First-principles data

| crystal | symmetry | case | method | result | experimental value |
|---|---|---|---|---|---|
| Ga6AlAs7 | R3 | neutral Ga-on-As antisite (site 3 of 3), 42-atom cell, from the pure elements | MACE-MPA-0 (machine-learned potential) | formation enthalpy 1.5 eV | - |
| (010) α-lithium iridate surface | - | 12.6 Å film | r2SCAN+rVV10 | calculated bandgap 0.2 eV | bulk Li2IrO3 (C2/m): band gap = 0.34 eV (optical conductivity onset) |
| V7Mo | R-3m | Ti substituting for Mo, 1 in 4 | DFT-r2SCAN | substitutional energy 0.5 eV | - |
| Cu9SbAs2S12 | #121 | phosphorus substitutional on arsenic, 1 in 4 | DFT-HSE06 | near-Fermi-level density of states (DOS, window half-width ≈ 0.4 eV) 0.004 states/eV per atom | - |